Calculated properties

Measurements on LaHfNO2 (Pnma) find a band gap of 3.35 eV. With LDA, we obtain for LaHfNO2 in I212121 a calculated band gap of 2.38 eV.
Calculations on NiCuSb2 in P-3m1 (under biaxial strain of +1% in the (11-20) plane) with HSEsol yield a calculated band gap of 0.00 eV.
Calculations on CsBe4P3 in P4/mmm (pressure: 4 GPa) with TASK yield a calculated band gap of 1.53 eV.
With LDA, we obtain for Sc2AlHg in Fm-3m a calculated band gap of 0.00 eV.